Simulation summary

| Compound | Space group | System | Theory | Remark | Result | measured |
|---|---|---|---|---|---|---|
| rhombohedral La3Au3AsP2H3 | R3, rhombohedral | - | r²SCAN | - | B0 87 GPa | - |
| tetragonal CrFe2ZnN | P4/mmm, tetragonal | - | GAM | - | near-Fermi-level density of states (DOS, window half-width ≈ 0.2 eV) 0.925 states/eV per atom; degree of spin polarisation around EF -18.67 %; maximum spin magnetic moment on a single atom 2.845 μ_B | - |
| HgPbSTe | R3m | - | B3PW91 | - | calculated direct gap Eg,dir 1.038 eV | - |
| orthorhombic S | Cmcm, orthorhombic | at a pressure of 1.5 GPa | vdW-DF2 | doubtful | hole effective mass (harmonic mean over directions) 0.661 m0 | - |
| cubic CrFe2Al | F-43m, cubic | - | r²SCAN | - | net spin moment 1.88 μ_B/atom | CrFe2Al (L21, Fm-3m): saturation moment per atom = 0.417 μB (4.2 K) |
| γ-TeO2 | P212121 | +1% uniaxial strain along [001] | PBEsol | - | V/N 15.0 Å3/atom | unstrained TeO2 (P212121): volume = 15.23 Å³/atom (diffraction) |
| cubic KBaP | F-43m, cubic | under biaxial strain of -2.4% in the (110) plane | AK13 | doubtful | hole effective mass (harmonic mean over directions) 1.829 m0 | - |
| cubic PbCrF6 | Fm-3m, cubic | - | MACE-MPA-0 (machine-learned potential) | - | V/N 20.7 Å3/atom | - |
| cubic perovskite SrFeO3 | Pm-3m, cubic | under biaxial strain of +2% in the (001) plane | rSCAN | - | net spin moment 0.79 μ_B/atom | unstrained SrFeO3 (Pm-3m): saturation moment per atom = 0.7 μB (in a saturating field, 4 K, pulsed-field magnetization along [111]) |
| VIr7 | P-6m2 | - | optB86b-vdW | - | near-Fermi-level density of states (DOS, window half-width ≈ 0.2 eV) 0.886 states/eV per atom | - |
| tetragonal AuH4WNTe4 | I-4, tetragonal | - | rev-vdW-DF2 | - | V/N 21.1 Å3/atom | - |
| Nb4W5 | I4/mmm | +1.2% uniaxial strain along [110] | r²SCAN | - | calculated band gap 0.00 eV | - |
| monoclinic Sc8Pt4Cu2ZnCd | P2/m, monoclinic | under biaxial strain of -0.8% in the (001) plane | r²SCAN | - | lattice constant a 8.008 angstrom; cell parameter along the b axis 4.632 angstrom; lattice parameter c 8.130 angstrom; ρ_calc 8.415 g cm⁻³; avg. NN distance rNN 2.793 angstrom; shortest center-to-vertex distance in the Pt coordination polyhedron 2.776 angstrom | - |
| Ba2ZrSnO6 | P4/mmm | - | MACE-MPA-0 (machine-learned potential) | - | B0 141 GPa | - |
| monoclinic WSnPt2S8 | C2/m, monoclinic | - | PET-OMat-S (machine-learned potential) | - | enthalpy of formation -0.34 eV/atom | - |
| Y2TeO6 | I-42m | - | MACE-MPA-0 (machine-learned potential) | - | enthalpy of formation -2.47 eV/atom | - |
| Nb2SSeTe2 | P3m1 | P3m1 order with 8% unlike pairs | rev-vdW-DF2 | - | near-Fermi-level density of states (DOS, window half-width ≈ 0.4 eV) 0.729 states/eV per atom | - |
| HfZrNbN3 | P3m1 | - | WC | doubtful: it includes the strain energy of another functional's geometry | enthalpy of formation -1.91 eV/atom | - |
| rhombohedral Sc3Ag3VTe8 | R-3m, rhombohedral | - | PBEsol | - | V/N 26.3 Å3/atom | - |
| tetragonal TiCo4Ge3 | I4/mmm, tetragonal | under biaxial strain of -1.2% in the (001) plane | PBEsol | - | V/N 11.9 Å3/atom | - |
| monoclinic C10H6O6 | C2/c, monoclinic | - | DD-PBE0 | - | calculated band gap 4.59 eV | - |
| monoclinic C20H18 | C2, monoclinic | - | r2SCAN+D3(BJ) | - | calculated direct gap Eg,dir 3.353 eV | - |
| tetragonal YFeB | P4/nmm, tetragonal | under biaxial strain of +1% in the (001) plane | PBEsol+SOC | - | net spin moment 0.21 μ_B/atom | - |
| alpha-Ta2C | P-3m1, trigonal | - | TPSS | - | near-Fermi-level density of states (DOS, window half-width ≈ 0.2 eV) 0.242 states/eV per atom | - |
| cubic YGaBr6 | Fm-3m, cubic | - | AM05 | - | V/N 37.5 Å3/atom | - |
| cubic AgW3 | Fm-3m, cubic | keeping the FeW3 lattice | PBEsol | without LO-TO splitting | maximum zone-center phonon frequency (no LO-TO splitting) 204 1/cm | - |
| MnWP2 | P63/mmc | - | MGGAC | - | net spin moment 0.59 μ_B/atom | - |
| tetragonal CaCuFeGe2 | I-4m2, tetragonal | under biaxial strain of -1.2% in the (001) plane | r²SCAN | not the ground state; doubtful | V/N 17.2 Å3/atom | - |
| monoclinic PdPt2SbTe | P21/m, monoclinic | - | HSE06 | doubtful: it includes the strain energy of another functional's geometry | enthalpy of formation -0.42 eV/atom | - |
| hexagonal VCo3 | P63/mmc, hexagonal | under biaxial strain of -2% in the (10-10) plane | MACE-MPA-0 (machine-learned potential) | - | elastic strain energy 12.48 meV per atom; avg. in-plane stress (+ = tension) -9.549 GPa | - |
| trigonal CoPtF6 | P-31c, trigonal | - | SOGGA11 | - | maximum spin magnetic moment on a single atom 2.659 μ_B | - |
| MgLa2CrO6 | R-3 | -0.8% biaxial strain in the (0001) plane | r²SCAN | - | reflectance R at λ = 589 nm 15.44 %; real part of the complex refractive index at 589 nm 2.268; Im(ñ) at 589 nm 0.220; real part of the complex refractive index at 193 nm 2.388; Im(ñ) at 193 nm 1.236 | - |